* Rb$_2$SiH$_6$ (space group Fm$\bar{3}$m), -3% biaxial strain parallel to (111), zero out-of-plane strain: HSE06 computed E$_g$^dir 3.722 eV, elastic strain energy 4.295 meV atom⁻¹, average in-plane stress (tensile positive) -1.473 GPa
* InYS$_3$ (space group Cmc2$_1$): LDA computed E$_g$^dir 1.679 eV
* rock-salt calcium oxide (space group Fm$\bar{3}$m), +1.2% axial strain in the [110] direction: PBE0 computed E$_g$^dir 6.434 eV; vs measured: unstrained CaO (NaCl structure, Fm-3m): smallest direct gap 6.88 eV (2 K, at X)
* SnCdNa$_2$Cl$_6$ (space group R3): PBEsol computed E$_g$^dir 2.954 eV
* Ru$_3$VNbSi$_2$ (space group R3m): HSE06 computed E$_g$^dir 1.364 eV
* Ga$_5$InTe$_3$Se$_3$ (space group Cm), +1% equibiaxial strain in (001): M06-SX computed E$_g$^dir 1.810 eV
* Mg2Zn2S3Se (space group R3m): LDA computed E$_g$^dir 1.832 eV
* C5H6N2O5 (space group P-1), at 6 GPa: HSE06+D3 computed E$_g$^dir 3.580 eV
* tin telluride (space group Pnma), +2.4% equibiaxial strain in (100): HSE06 computed E$_g$^dir 1.008 eV; vs measured: unstrained SnTe (Fm-3m): band gap 0.3 eV (0 K)
* Lu$_2$Si$_2$Se$_7$ (space group C2/m): B3PW91 computed E$_g$^dir 2.342 eV
* C$_6$H$_{10}$Cl$_4$N$_4$Pd (space group P$\bar{1}$): r2SCAN+rVV10 computed E$_g$^dir 2.208 eV
* Be2SnPbAs4 (space group I-4), at 2 GPa: HSE12s computed E$_g$^dir 0.856 eV
* ordered SnSe$_{0.25}$S$_{0.75}$ (space group Pm), -3.6% equibiaxial strain in (010): HSE06 computed E$_g$^dir 1.022 eV; vs measured: SnSe0.25S0.75 (alloy, orthorhombic, Pnma): smallest direct gap 1.2 eV (film, UV-Vis transmission)
* hafnium oxide (space group Pca2$_1$), -2.25% axial strain in the [001] direction: B1WC computed E$_g$^dir 6.100 eV; vs measured: unstrained HfO2 (monoclinic, P21/c): smallest direct gap 5.61 eV (powder, 300 K, diffuse reflectance)
* Tl$_3$ZnAsSe$_4$ (space group P1), +1% equibiaxial strain in (001): HSE06 computed E$_g$^dir 0.772 eV, elastic strain energy 0.907 meV atom⁻¹, average in-plane stress (tensile positive) 0.519 GPa
* C$_{10}$H$_2$F$_4$O$_2$S (space group P$\bar{1}$), P = 2 GPa: DD-RSH-CAM computed E$_g$^dir 6.044 eV
* Ga$_2$Ca$_3$O$_6$ (space group I4/mmm): DD-PBE0 computed E$_g$^dir 4.811 eV
* In$_2$Sr$_3$O$_6$ (space group I4/mmm), +1.5% equibiaxial strain in (001): PBEsol computed E$_g$^dir 1.436 eV
* C2H5N3S3 (space group Cc): DD-PBE0 computed E$_g$^dir 3.548 eV
* H$_4$ZnO$_2$F$_2$ (space group C2/m): PBE0-1/3 computed E$_g$^dir 8.613 eV
* C$_{22}$H$_{12}$Te$_4$ (space group P$\bar{1}$): DD-RSH-CAM computed E$_g$^dir 2.141 eV
* carbon dioxide-III (space group Cmce): M11 computed E$_g$^dir 14.12 eV
* cesium tetrathioarsenate (space group I$\bar{4}$3m): MN12-SX computed E$_g$^dir 3.133 eV, direction-averaged hole mass m$_h$ (harmonic mean) 2.449 m_e
* CuBr$_3$ (space group R$\bar{3}$m): B3LYP computed E$_g$^dir 0.784 eV
* N-Nb2O5 (space group C2/m), -1.2% biaxial strain in the (001) plane: HSE06 computed E$_g$^dir 3.675 eV, elastic strain energy 5.448 meV atom⁻¹, average in-plane stress (tensile positive) -5.242 GPa; vs measured: unstrained Nb2O5 (orthorhombic, Pbam): band gap 3.5 eV
* Lu$_2$OS$_2$ (space group P2$_1$/c), P = 2.5 GPa: r²SCAN computed E$_g$^dir 3.176 eV
* cesium dichlorobromide (space group P6$_3$/mmc), +2% equibiaxial strain in (0001): HSE06 computed E$_g$^dir 4.026 eV
* Ni$_3$Tl$_2$Se$_4$ (space group Fmmm): HSE12 computed E$_g$^dir 1.377 eV
* lithium aluminum selenide (space group I$\bar{4}$2d), ε = -2.4% along [100], all other strain components zero: r²SCAN computed E$_g$^dir 3.480 eV; vs measured: unstrained LiAlSe2 (Pna21): band gap 3.6 eV (powder, optical band gap)
* NaBaZnBi (space group F-43m), on the lattice of NaBaHgBi: LAK computed E$_g$^dir 0.793 eV
* wurtzite gallium arsenide: TPSSh computed E$_g$^dir 1.181 eV, median of the optical transition energies 4.413 eV; vs measured: GaAs (zincblende, F-43m): band gap 1.43 eV
* C$_2$H$_9$N$_4$O$_4$P (space group Cc): HISS computed E$_g$^dir 7.204 eV